First-principles data

Calculations on BaZn3In in I4mm with HSE06 hybrid DFT yield a formation energy of -0.24 eV per atom.
Calculations on Ga₂S₅ in C2/m with DFT-LDA yield a formation energy of -0.48 eV per atom.
With DFT (PBEsol), we obtain for AlHfNi₆ in P-6m2 a formation energy of -0.43 eV per atom.
Calculations on BaCaZn2Si2 in P-3m1 with HSE06 hybrid DFT yield a formation energy of -0.44 eV per atom.
Calculations on GeScSe₃ in R-3 with rVV10 yield a formation energy of -0.94 eV per atom.
Calculations on AgGa3As2Te2 in P-4m2 with MS2 (remark: doubtful: it includes the strain energy of another functional's geometry) yield a formation energy of -0.26 eV per atom.
With WC, we obtain for In3Al2As2Bi3 in Imm2 (remark: doubtful: it includes the strain energy of another functional's geometry) a formation energy of -0.01 eV per atom.
Calculations on CrAlCl6 in R-3 with HSE06 hybrid DFT yield a formation energy of -1.39 eV per atom.
Calculations on B2 calcium oxide with SCAN yield a formation energy of -2.82 eV per atom. Measurements on CaO (Fm-3m) find a formation enthalpy of -635 kJ/mol (298 K, Kubaschewski thermochemical tables).
Calculations on CdPb₆Te₇ in I4/mmm with r2SCAN-L yield a formation energy of -0.48 eV per atom.
With PET-OMAD-S (machine-learned potential), we obtain for ordered MgP₀.₅As₁.₅ in Cmc2₁ a formation energy of -0.19 eV per atom.
With SevenNet-l3i5 (machine-learned potential), we obtain for Hf2AlN in Immm a formation energy of -0.80 eV per atom.
Calculations on ordered CsYMg₀.₅Cd₀.₅Se₃ in Amm2 with DFT-LDA (remark: doubtful: it includes the strain energy of another functional's geometry) yield a formation energy of -1.57 eV per atom.
With DFT-LDA, we obtain for Ca4ZnCdAs4 in Cm (remark: doubtful: it includes the strain energy of another functional's geometry) a formation energy of -1.01 eV per atom.
Calculations on GeHfO₃ in P2₁/m with mBEEF yield a formation energy of -2.72 eV per atom.
With HSE06 hybrid DFT, we obtain for ordered BaSn₀.₅Ge₀.₅O₃ in P2₁ (remark: doubtful: it includes the strain energy of another functional's geometry) a formation energy of -2.22 eV per atom.